Computed values

We ran HSE12 on CdSnO3 (space group P21/m) (-0.75% uniaxial strain along [010]) and found that its calculated smallest direct gap is 2.914 eV. In experiments on unstrained CdSnO3 (Pnma), the band gap is 3.0 eV (powder).